PBEsol predicts that Ga substituting for Co in V2Mn3CoSi2 (R3m) (1 in 4) has a substitutional energy of 2.1 eV.
r2SCAN+SOC predicts that the (001) surface of TaMo3 (P4/nmm) (12.7 Å film) has a work function Φ of 3.9 eV.
HSE06 predicts that a neutral Si vacancy defect (Vac_Si) (next to 2 Mo, 5 Si and 3 Ta) in TaNb2Mo2Si10 (Fmmm, orthorhombic) (pure-element reservoirs, 45-atom supercell) (remark: doubtful: it includes the strain energy of another functional's geometry) has a defect formation energy of 3.5 eV.
r2SCAN predicts that SrBiAs (Cmcm, orthorhombic) has an average volume per atom of 31 A^3/atom.
PBEsol gives D022 TiAl3 an electronic density of states near the Fermi level (within about 0.4 eV) of 0.457 states/eV per atom.
r2SCAN gives the (100) surface of Sc2AlSi2 (P4/mbm) (19.6 Å film) an electronic density of states near the Fermi level (within about 0.2 eV) of 0.427 states/eV per atom.
MACE-MPA-0 (machine-learned potential) gives W substituting for vanadium (W_V) (site 2 of 2) in Ta3NbV2C6 (P3m1, trigonal) (on 1 of 8 sublattice sites) a substitutional energy of 0.8 eV.
OFR2 gives the neutral La self-interstitial (La_i) in La2AgBi (P4/mmm, tetragonal) (32-site supercell) an electronic density of states near the Fermi level (within about 0.4 eV) of 0.921 states/eV per atom.
HSE03 gives TiNb2Ru6Al3 (I4/mmm, tetragonal) an electronic density of states near the Fermi level (within about 0.4 eV) of 0.396 states/eV per atom.
r2SCAN predicts that the neutral Ti self-interstitial (Ti_i) in Zr3Ti2Pt3 (P63/mcm, hexagonal) (pure-element reservoirs, 32-atom supercell) has a defect formation energy of 2.6 eV.
r2SCAN gives Fe substituting for Ga (Fe_Ga) (site 1 of 2) in GaAl2N2As (P1, triclinic) (on 1 of 8 sublattice sites) an a-axis length of 3.355 Å, a cell parameter along the b axis of 5.567 Å, a cell parameter along the c axis of 9.275 Å, an average nearest-neighbor distance at the 4-coordinate dopant site of 2.281 Å and a change in average atomic volume of -0.282 %.
HSE06 predicts that a (100)-oriented MgIrZn2 surface (I4/mmm, tetragonal) (d_slab = 7.6 Å) (remark: doubtful) has an electronic density of states near the Fermi level (within about 0.2 eV) of 0.426 states/eV per atom.
r2SCAN gives Mg2CdHgSe4 (P3m1, trigonal) an orientationally averaged effective hole mass (harmonic average) of 0.287 m_e.
AM05 predicts that C substituting for P in Li5PS (P4/mmm) (1 in 8) has a total spin moment per cell of 0.999 μB and a maximum site-projected spin moment of 0.482 μB.
PBEsol gives In2Ga3As4Sb (I-4m2, tetragonal) an elastic stiffness coefficient c44 of 36.48 GPa, a polycrystalline Poisson's ratio ν (Hill average) of 0.283, a Vickers hardness (empirical model) of 4.504 GPa, a longitudinal acoustic velocity (polycrystalline average) of 4.233 km/s, a transverse wave speed cT in a polycrystalline solid of 2.329 km/s and an elastic-constant Debye temperature TD of 260.9 K.
MACE-MPA-0+D3(BJ) (machine-learned potential) gives La2YScO6 (P-6m2, hexagonal) an average volume per atom of 20 A^3/atom.
TM predicts that Ru substituting for Bi (Ru_Bi) in Bi2O2Se (I4/mmm, tetragonal) (on 1 of 18 sublattice sites) (remark: doubtful: the run may have ended in a false, metastable or unconverged electronic or spin state) has a total spin moment per cell of 1 μB and a maximum site-projected spin moment of 0.860 μB.
PBEsol gives Ag4SiGeSe2Te4 (Cm, monoclinic) an average volume per atom of 28 A^3/atom.
vdW-DF2 predicts that a (101)-oriented Co3PdNi2 surface (P4/mmm, tetragonal) (d_slab = 4.9 Å) (remark: doubtful: it includes the strain energy of another functional's geometry) has a surface energy σ of 1.5 J m-2.
r2SCAN predicts that a neutral P vacancy defect (Vac_P) (site 5 of 7) in InGaAl5P7 (R3m, rhombohedral) (42-site supercell) has a total spin moment per cell of 1 μB and a maximum site-projected spin moment of 0.091 μB.
PBEsol gives alpha-cristobalite GeO2 (P41212) an average volume per atom of 15 A^3/atom. Experimentally, GeO2 (P42/mnm) has a volume of 9.21 Å³/atom (diffraction).
PBEsol predicts that Sc4Ta2BC3 (P1) has an electronic density of states near the Fermi level (within about 0.4 eV) of 0.480 states/eV per atom, a Hill shear modulus of 99.15 GPa, a Hill-averaged Young's modulus of 239.9 GPa, a highest Γ-point phonon frequency of the simulation cell of 686.0 cm-1, an energy relative to the composition-weighted average of Sc2TaC2 and Sc2TaB2 in their C2/c forms of -2.190 meV per atom and a polycrystalline Poisson's ratio ν (Hill average) of 0.210.
HSE06 predicts that AgLiCdSiSeS3 (P1, triclinic) has an enthalpy of formation of -0.8 eV per atom.
HSE06 gives a (100)-oriented Cs2PtF4Cl2 surface (I4/mmm, tetragonal) (d_slab = 13.9 Å) an average nearest-neighbor distance ⟨dNN⟩ of 2.324 Å, a vertical distance between the film's topmost and bottommost nuclei of 13.17 Å and a shortest interatomic distance of 1.946 Å.